DFT (PBE) run on Zn2CdGa2GeO8 (Cm), -0.5% uniaxial strain along [010] finished: theoretical E_g (direct) = 0.682 eV
DFT (PBEsol) run on cubic rubidium calcium tribromide (remark: without LO-TO splitting) finished: highest optical phonon frequency at Γ = 215 cm^-1
optB86b-vdW run on HgZnSe2 (R3m) (remark: without LO-TO splitting) finished: highest optical phonon frequency at Γ = 203 cm^-1
HSE06@PBE run on 8H-ZnS (P63mc), +1% biaxial strain in the (0001) plane finished: theoretical band-gap energy = 3.3 eV; vs experiment: unstrained ZnS (8H, P63mc): band gap = 3.83 eV
MACE-MPA-0 (machine-learned potential) run on Ba3Ti2SnO9 (Pmm2) finished: lowest ω_opt(Γ) (< 0 if imaginary) = -198.9 cm^-1
r2SCAN+D3(BJ) run on CsCl-type CsAu (Pm-3m), -2.4% uniaxial strain along [001] finished: hole eff. mass (directional harmonic avg.) = 0.183 m_e, energy difference ΔE with respect to the unstrained lattice = 1.073 meV per atom, uniaxial normal stress (compression negative) = -0.378 GPa
DFT (PBE) run on Li2AgTaO4 (P-6m2) finished: average DOS within approximately ±0.2 eV of the Fermi level = 0.189 states/eV per atom
PET-OMat-S (machine-learned potential) run on kappa-aluminum(III) oxide, -1.2% biaxial strain in the (010) plane finished: atomic volume = 9 Å^3/atom; vs experiment: unstrained Al2O3 (Pna21): volume = 9.03 Å³/atom (diffraction)
DFT (PBEsol) run on Sc3Al2N5 (C2/m), +3% biaxial strain in the (100) plane, other dimensions held finished: CBM effective mass = 0.34 m_e
DFT (PBE) run on rutile vanadium(IV) oxide (P4_2/mnm) finished: density ρ = 4.602 g cm⁻³, avg. NN distance r_NN = 1.925 Å, cell parameter a = 4.588 Å, unit-cell edge length c = 2.843 Å, shortest V nearest-neighbor distance = 1.925 Å; vs experiment: density = 4.65 g/cm³ (C4 (rutile type)), a = 4.55 Å (C4 (rutile) type)
DFT-LDA run on In2GaP3 (I-4m2) finished: lowest ω_opt(Γ) (< 0 if imaginary) = 62.92 cm^-1
DFT-LDA run on W3AlC2 (P63/mmc), +1.5% biaxial strain in the (0001) plane finished: average DOS within approximately ±0.4 eV of the Fermi level = 0.604 states/eV per atom, mean biaxial stress (tension positive) = 6.575 GPa